{"compound": "Cd2Mn3O8", "space_group": "C2/m", "method": "derived from a Pourbaix diagram (r2SCAN+U, with tabulated energies of ions and oxides)", "maximum aqueous decomposition free energy per manganese atom between 0.6 and 1.5 V at pH 14 [eV]": 0.33}